DFT results

GAM run on ordered W0.5Mo0.5Ge2 in C2/m, No. 12 finished: cell volume per atom = 15 Å^3/atom
LDA run on MoTe2 in P-6m2, No. 187, +3% biaxial strain in the (0001) plane finished: cell volume per atom = 28 Å^3/atom [experiment: unstrained MoTe2 (P63/mmc): volume = 24.96 Å³/atom (diffraction)]
PBEsol run on SnCuBa in Imm2, No. 44 finished: cell volume per atom = 26 Å^3/atom
PET-MAD-S 1.6 (machine-learned potential) run on PbCs2F6 in P-3m1, No. 164, at 3 GPa finished: cell volume per atom = 18 Å^3/atom
PET-MAD-S 1.6 (machine-learned potential) run on ordered Sc0.5Al0.5N in P3m1, No. 156, -2.25% uniaxial strain along [11-20] finished: cell volume per atom = 12 Å^3/atom
BEEF-vdW run on Cd4Al in Immm finished: cell volume per atom = 22 Å^3/atom
SevenNet-l3i5 (machine-learned potential) run on InSn3O in Pm-3m, No. 221, -2% biaxial strain in the (001) plane finished: cell volume per atom = 23 Å^3/atom
HSE06 run on BiLu2Te in C2/m, No. 12 finished: cell volume per atom = 29 Å^3/atom
HSE06 run on GaInZnTe4 in I-4, No. 82 finished: cell volume per atom = 32 Å^3/atom
PBEsol run on Al2InP3 in I-4m2, No. 119, +2% uniaxial strain along [001] finished: cell volume per atom = 22 Å^3/atom
r2SCAN run on ZnNiV3Ti in I4/mmm, No. 139 finished: cell volume per atom = 13 Å^3/atom
PET-OMAD-S (machine-learned potential) run on GeSn4C in Cm, No. 8 finished: cell volume per atom = 25 Å^3/atom
PET-MAD-S 1.6 (machine-learned potential) run on W3TiC4 in Cmm2 finished: cell volume per atom = 10 Å^3/atom
HSE06 run on ordered Mg0.4Cd0.6Se in R-3m, No. 166 finished: cell volume per atom = 22 Å^3/atom
revTPSS run on Ca3N2 in P-3m1, No. 164 finished: cell volume per atom = 18 Å^3/atom
r²SCAN+D3(BJ) run on HgCdMg2S2Se2 in Pmm2, No. 25 finished: cell volume per atom = 25 Å^3/atom